Calculated properties

Formula & Symmetry & System & observed & Functional & Result \\
\hline
Co$_{3}$Ni$_{4}$Ge$_{4}$ & P3m1, trigonal & -1% biaxial strain in the (11-20) plane & - & PBEsol & unit-cell edge length a 3.900 Å; lattice parameter c 9.717 Å; ρ 9.021 g cm⁻³; mean distance to the closest neighbouring atom 2.322 Å; shortest bond length from Co to its first coordination sphere 2.252 Å; distance from Co to its farthest first-shell neighbor 2.602 Å \\
TiMo2ReTe8 & P-6m2 & at 4 GPa & - & rev-vdW-DF2 & unit-cell edge length a 3.539 Å; lattice parameter c 26.49 Å; ρ 8.361 g cm⁻³; mean distance to the closest neighbouring atom 2.719 Å; shortest bond length from Mo to its first coordination sphere 2.722 Å; distance from Mo to its farthest first-shell neighbor 2.731 Å \\
Sn$_{4}$S$_{2}$TeSe & Pm, monoclinic & +2.4% biaxial strain in the (001) plane & - & rVV10 & unit-cell edge length a 4.812 Å; cell parameter along the b axis 4.326 Å; lattice parameter c 11.52 Å; ρ 5.164 g cm⁻³; mean distance to the closest neighbouring atom 2.750 Å; shortest bond length from S to its first coordination sphere 2.669 Å \\
Cs$_{2}$PbO$_{3}$ & Cmc2$_{1}$, orthorhombic & - & a = 11.32, b = 7.84, c = 6.05 Å (on the paper's own axes) & PBEsol & unit-cell edge length a 11.32 Å; cell parameter along the b axis 7.720 Å; lattice parameter c 6.088 Å; ρ 6.505 g cm⁻³; mean distance to the closest neighbouring atom 2.389 Å; shortest bond length from Cs to its first coordination sphere 2.929 Å \\
PtCu3 & Pm-3m & - & a = 3.682 Å (ordered Cu3Au type) & PBEsol & unit-cell edge length a 3.662 Å; ρ 13.04 g cm⁻³; mean distance to the closest neighbouring atom 2.590 Å \\
Cd2AsCl & P3m1 & - & - & PBE & unit-cell edge length a 4.504 Å; lattice parameter c 7.071 Å; ρ 4.481 g cm⁻³; mean distance to the closest neighbouring atom 2.647 Å; shortest bond length from Cd to its first coordination sphere 2.568 Å; distance from Cd to its farthest first-shell neighbor 2.842 Å \\
Mg$_{2}$SSe & P$\bar{4}$m2, tetragonal & -1% biaxial strain in the (001) plane & - & PBEsol & unit-cell edge length a 4.058 Å; lattice parameter c 5.867 Å; ρ 2.744 g cm⁻³; mean distance to the closest neighbouring atom 2.482 Å; shortest bond length from Se to its first coordination sphere 2.548 Å; distance from Se to its farthest first-shell neighbor 2.548 Å \\
SnSi$_{5}$C$_{3}$Ge$_{3}$ & P3m1, trigonal & -0.5% uniaxial strain along [0001] & - & PBE & unit-cell edge length a 3.587 Å; lattice parameter c 17.94 Å; ρ 4.260 g cm⁻³; mean distance to the closest neighbouring atom 2.079 Å; shortest bond length from C to its first coordination sphere 1.888 Å; distance from C to its farthest first-shell neighbor 2.139 Å \\
CrSnO4 & Cmmm & - & - & PBEsol & unit-cell edge length a 6.500 Å; cell parameter along the b axis 6.535 Å; lattice parameter c 3.055 Å; ρ 6.005 g cm⁻³; mean distance to the closest neighbouring atom 1.934 Å \\
PbTiCSn & P3m1, trigonal & at 8 GPa & - & rev-vdW-DF2 & unit-cell edge length a 3.321 Å; lattice parameter c 24.47 Å; ρ 8.222 g cm⁻³; mean distance to the closest neighbouring atom 2.298 Å; shortest bond length from Pb to its first coordination sphere 2.758 Å; distance from Pb to its farthest first-shell neighbor 3.423 Å \\
GeSiN$_{2}$O & Cm, monoclinic & - & - & PBEsol & unit-cell edge length a 5.649 Å; cell parameter along the b axis 9.142 Å; lattice parameter c 5.007 Å; ρ 3.718 g cm⁻³; mean distance to the closest neighbouring atom 1.721 Å; ∠(a, c) of the conventional cell 90.51 degrees \\
In2Al3N5 & R3m & -1% biaxial strain in the (0001) plane & - & PBEsol & unit-cell edge length a 3.225 Å; lattice parameter c 40.66 Å; ρ 5.178 g cm⁻³; mean distance to the closest neighbouring atom 1.927 Å; shortest bond length from Al to its first coordination sphere 1.856 Å; distance from Al to its farthest first-shell neighbor 1.957 Å \\
Li$_{2}$SbOF$_{5}$ & P3$_{1}$, trigonal & +1.6% biaxial strain in the (0001) plane & - & PBE & unit-cell edge length a 5.173 Å; lattice parameter c 13.79 Å; ρ 3.845 g cm⁻³; mean distance to the closest neighbouring atom 1.937 Å; shortest bond length from O to its first coordination sphere 1.856 Å; distance from O to its farthest first-shell neighbor 1.911 Å \\
Ca7La & P-6m2 & -1% biaxial strain in the (0001) plane & - & r²SCAN & unit-cell edge length a 7.764 Å; lattice parameter c 6.418 Å; ρ 2.079 g cm⁻³; mean distance to the closest neighbouring atom 3.858 Å; shortest bond length from La to its first coordination sphere 3.882 Å; distance from La to its farthest first-shell neighbor 3.894 Å \\
Sr$_{2}$HfTiO$_{6}$ & I4/m, tetragonal & - & - & PBEsol & unit-cell edge length a 5.600 Å; lattice parameter c 8.042 Å; ρ 6.552 g cm⁻³; mean distance to the closest neighbouring atom 2.098 Å; shortest bond length from O to its first coordination sphere 1.959 Å; distance from O to its farthest first-shell neighbor 2.058 Å \\
Cs$_{2}$ZnS$_{2}$ & Ibam, orthorhombic & +1.5% biaxial strain in the (001) plane & - & LDA & unit-cell edge length a 7.098 Å; cell parameter along the b axis 13.72 Å; lattice parameter c 6.181 Å; ρ 4.362 g cm⁻³; mean distance to the closest neighbouring atom 2.757 Å; shortest bond length from Cs to its first coordination sphere 3.374 Å \\
CsNa$_{2}$Fe$_{2}$F$_{7}$ & I4/mmm, tetragonal & - & - & PBE+U & unit-cell edge length a 4.284 Å; lattice parameter c 19.99 Å \\
RuAl$_{2}$ & I4/mmm, tetragonal & at 10 GPa & RuAl2 (Fddd) at ambient pressure: density 6.206 g/cm³ (X-ray) & PBEsol & unit-cell edge length a 3.076 Å; lattice parameter c 8.285 Å; ρ 6.569 g cm⁻³; mean distance to the closest neighbouring atom 2.548 Å; shortest bond length from Al to its first coordination sphere 2.548 Å; distance from Al to its farthest first-shell neighbor 3.076 Å \\
Ge$_{3}$Si$_{3}$N$_{8}$ & Cc, monoclinic & - & - & PBE & unit-cell edge length a 8.053 Å; cell parameter along the b axis 13.91 Å; lattice parameter c 5.831 Å; ρ 4.213 g cm⁻³; mean distance to the closest neighbouring atom 1.772 Å; ∠(a, c) of the conventional cell 90.83 degrees \\
CuInW$_{2}$O$_{8}$ & C2/c, monoclinic & +1% biaxial strain in the (001) plane & CuInW2O8 (C2/c): a = 9.658, b = 11.65, c = 4.986 Å (X-ray diffraction, on the paper's own axes) & PBEsol & unit-cell edge length a 9.640 Å; cell parameter along the b axis 11.75 Å; lattice parameter c 4.940 Å; ρ 8.002 g cm⁻³; mean distance to the closest neighbouring atom 1.899 Å; distance from Cu to its farthest first-shell neighbor 2.400 Å \\
ZrW3Si4 & Pmm2 & -0.5% uniaxial strain along [010] & - & PBEsol & unit-cell edge length a 3.101 Å; cell parameter along the b axis 7.621 Å; lattice parameter c 5.190 Å; ρ 10.22 g cm⁻³; mean distance to the closest neighbouring atom 2.544 Å; shortest bond length from W to its first coordination sphere 2.487 Å \\
Ge$_{3}$Si$_{2}$ & R$\bar{3}$m, rhombohedral & -2.4% biaxial strain in the (0001) plane & - & PBEsol & unit-cell edge length a 3.842 Å; lattice parameter c 48.69 Å; ρ 4.386 g cm⁻³; mean distance to the closest neighbouring atom 2.373 Å; shortest bond length from Si to its first coordination sphere 2.350 Å; distance from Si to its farthest first-shell neighbor 2.401 Å \\
Pb4Ti2Sb2O13 & Imm2 & - & - & PBE & unit-cell edge length a 7.427 Å; cell parameter along the b axis 7.477 Å; lattice parameter c 10.59 Å; ρ 7.769 g cm⁻³; mean distance to the closest neighbouring atom 2.061 Å; shortest bond length from Pb to its first coordination sphere 2.311 Å \\
WFe & Cmmm, orthorhombic & -2% uniaxial strain along [001] & - & PBEsol & unit-cell edge length a 3.164 Å; cell parameter along the b axis 4.187 Å; lattice parameter c 3.998 Å; ρ 15.03 g cm⁻³; mean distance to the closest neighbouring atom 2.549 Å; shortest bond length from Fe to its first coordination sphere 2.549 Å \\